Calculated properties

According to rVV10, C18H12N2Se2 [P-1] (at 4 GPa) has an a-axis lattice constant of 3.294 angstrom, a unit-cell edge length b of 7.745 angstrom, a c-axis length of 12.48 angstrom, a theoretical density of 2.229 g/cm^3, an average nearest-neighbor distance ⟨dNN⟩ of 1.197 angstrom and a minimum first-shell coordination distance d_min of C of 1.084 angstrom.
At the HSE06 level, Ca2LaYMg4Si4 [C2/m] shows a calculated band gap of 0.0 eV.
At the LDA level, GeHfS2Te2 [P-3m1] shows a D(E) averaged from about 0.2 eV below to about 0.2 eV above EF of 0.310 states/eV per atom.
At the PBEsol level, Au4InSb3 [Cmmm] (+0.75% biaxial strain parallel to (010)) shows an average volume per atom of 23 Å^3/atom.
At the PET-OMat-S (machine-learned potential) level, HgMg3Se3Te [P3m1] shows a compression modulus of 41 GPa.
At the PBE0 level, bismuth selenide bromide [P21/m] shows a strong optical absorption onset E_onset at 10 μm⁻¹ of 3.752 eV, a spectral reflectance at 589 nm of 22.85 %, a RI at 589 nm of 2.832, an imaginary part of the refractive index at 589 nm of 0.000, a RI at 193 nm of 1.510 and an imaginary part of the refractive index at 193 nm of 2.848.
At the rev-vdW-DF2 level, a two-dimensional crystal of GeBiSbTe4 shows an IP of 5.2 eV.
At the rev-vdW-DF2 level, GeP2O6F2 [P-3] (on the lattice of TiP2O6F2) (remark: doubtful) shows a hole effective mass (harmonic mean over directions) of 3.059 m₀.
When BiTaO4 (P-1) is measured, the band gap is 2.77 eV (powder, UV-visible diffuse reflectance). At the PBEsol level, bismuth orthotantalate [P-4m2] shows a calculated minimum direct energy gap of 1.287 eV.
At the LDA level, LiCoSe2 [R-3m] shows a calculated band gap of 0.3 eV.
At the PBEsol level, SrNiMnGe2 [I-4m2] (-1.5% biaxial strain parallel to (110)) shows an a-axis lattice constant of 4.130 angstrom, a c-axis length of 10.34 angstrom, a theoretical density of 6.526 g/cm^3, an average nearest-neighbor distance ⟨dNN⟩ of 2.554 angstrom, a minimum first-shell coordination distance d_min of Ge of 2.395 angstrom and a distance from germanium to the furthest atom in its first coordination sphere of 2.395 angstrom.
At the PBEsol level, Cu8In2SnPbSb4 [Cmmm] (remark: doubtful: it relaxed to a cell whose proportions differ from the given one's by over 8%; without LO-TO splitting) shows a maximum zone-center phonon frequency (no LO-TO splitting) of 190 cm^-1.